Crystal, Symmetry, System, Functional, Remark, Result, expt.
Ti2ZrMoSe8, P2/m, -, r2SCAN+rVV10, doubtful, bulk modulus 36 GPa, -
Ni2InSn, Ama2, external pressure of 4 GPa, PBEsol+DMFT, -, largest lasting moment of a d shell in the paramagnet 0.057 μB; largest instantaneous moment of a d shell 0.949 μB; mass enhancement of the quasiparticles 1.280, -
La3Ga4, Immm, -, MACE-MPA-0 (machine-learned potential), -, volume 26.3 Å³/atom, -
Ba2HgSbBi, Cmc21, ε_biax = -0.75% in the (001) plane, HSE06, -, calculated band gap 0.26 eV, -
Co21Ga2B6, Fm-3m, external pressure of 8 GPa, PBEsol, -, density of states within about 0.4 eV of the Fermi level 1.185 states/eV per atom; spin polarisation near the Fermi level -34.04 %; largest spin moment on one atom 1.428 μB, -
RhPd8, I4/mmm, ε_biax = +1.5% in the (001) plane, GFN1-xTB (tight binding), -, "energy relative to the unstrained cell 0.479 meV/atom; mean in-plane stress, positive in tension 0.468 GPa", -
In7Te10, R32, external pressure of 1.5 GPa, CAM-B3LYP, -, calculated band gap 4.34 eV, -
UCu2Si2, I4/mmm, -, r2SCAN, -, density of states within about 0.4 eV of the Fermi level 0.570 states/eV per atom; largest spin moment on one atom 2.354 μB, "ordered moment = 2 μB (for U, neutron powder diffraction)"
TaWC2, Imm2, -, PBEsol, -, density of states within about 0.2 eV of the Fermi level 0.616 states/eV per atom; shear modulus (Hill average) 212.0 GPa; Young's modulus (Hill average) 530.4 GPa; Poisson's ratio (Hill average) 0.251; longitudinal speed of sound in a polycrystal 6.523 km/s; transverse speed of sound in a polycrystal 3.761 km/s, -
Ba4SiGe3N8, P-4, -, vdW-DF-cx, doubtful: it includes the strain energy of another functional's geometry, energy of formation -0.96 eV/atom, -
ZrAuSb, Pnma, -, PET-MAD-S 1.6 (machine-learned potential), -, volume 21.6 Å³/atom, -
Ga2TeSe, P-3m1, at 8 GPa, LDA, doubtful: the gap is so narrow that the bands may be crossed or inverted, calculated smallest direct gap 0.652 eV, "GaTe0.5Se0.5 (alloy, monoclinic, C2/m): band gap = 1.8 eV (nanostructure, photoluminescence)"
WCd6, Fm-3m, -, OFR2, -, density of states within about 0.2 eV of the Fermi level 0.583 states/eV per atom, -
C5H5Br5, P21/c, at 4 GPa, rVV10, -, lowest optical phonon at the zone centre (negative if imaginary) 41.26 cm⁻¹, -
Sr2CaGa2As4, C2/m, ε_biax = -2.4% in the (001) plane, r2SCAN, doubtful: the gap is so narrow that the bands may be crossed or inverted, calculated smallest direct gap 0.113 eV, -
tetragonal barium molybdate, -, ε_biax = -1.5% in the (001) plane, PBEsol, -, volume 16.2 Å³/atom, "unstrained BaMoO4 (I41/a): volume = 16.67 Å³/atom (298 K, diffraction)"
Ga2In2As3Sb, P3m1, -, rSCAN, -, energy of formation -0.34 eV/atom, -
LiCa2AgCl6, R3, external pressure of 0.5 GPa, vdW-DF, -, hole mass (harmonic mean over directions) 3.432 m_e, -
ThPb, R-3m, -, PBEsol, doubtful, density of states within about 0.2 eV of the Fermi level 0.819 states/eV per atom; mean Fermi velocity 5.023 10⁵ m/s, -
Ag12In3Au, Fmm2, -, PBEsol, -, volume 17.4 Å³/atom, -
Zn3CuO, Pm-3m, -, PET-OMat-S (machine-learned potential), -, bulk modulus 90 GPa, -
Zn3Al2S5Se, R3, -, PET-OMat-S (machine-learned potential), -, elastic constant C44 24.74 GPa; Poisson's ratio (Hill average) 0.260; longitudinal speed of sound in a polycrystal 4.941 km/s; transverse speed of sound in a polycrystal 2.813 km/s; elastic Debye temperature 333.1 K, -
Tl2VCl5Br, I4mm, -, HSE06, -, net moment 0.11 μB/atom, -
MgZnS2, P-4m2, +1.5% biaxial strain in the (001) plane, PBEsol, -, strain normal to the (001) plane -1.980 %, -
Cu5Sn, Cmmm, external pressure of 4 GPa, r2SCAN, -, lattice constant a 3.797 Å; lattice constant b 10.74 Å; lattice constant c 3.773 Å; density 9.416 g/cm³; mean distance to the nearest neighbour 2.545 Å; shortest distance from Sn to its first shell of neighbours 2.655 Å, -
NbSn2S2Se4, P3m1, -, BEEF-vdW, -, energy of formation -0.33 eV/atom, -
MgCd2Te3, C2, -, optB88-vdW, -, mean electron mass 0.08 m_e, -
UFeGa, P-62m, +0.8% uniaxial strain along [0001], r2SCAN, doubtful, density of states within about 0.2 eV of the Fermi level 1.270 states/eV per atom; spin polarisation near the Fermi level 48.75 %; largest spin moment on one atom 2.047 μB, -
CoPtAl2, P1, -, SevenNet-l3i5 (machine-learned potential), -, energy of formation -0.80 eV/atom, -
In4AlP3Bi2, I-4m2, -, MACE-MPA-0 (machine-learned potential), -, elastic constant C44 27.28 GPa; Poisson's ratio (Hill average) 0.335; longitudinal speed of sound in a polycrystal 3.872 km/s; transverse speed of sound in a polycrystal 1.930 km/s; elastic Debye temperature 207.4 K, -
NbTaGe, I4/mmm, -, PET-OMat-S (machine-learned potential), -, bulk modulus 167 GPa, -
Pt2SeO, P4/mmm, -, AM05, -, density of states within about 0.2 eV of the Fermi level 0.617 states/eV per atom; mean Fermi velocity 7.252 10⁵ m/s, -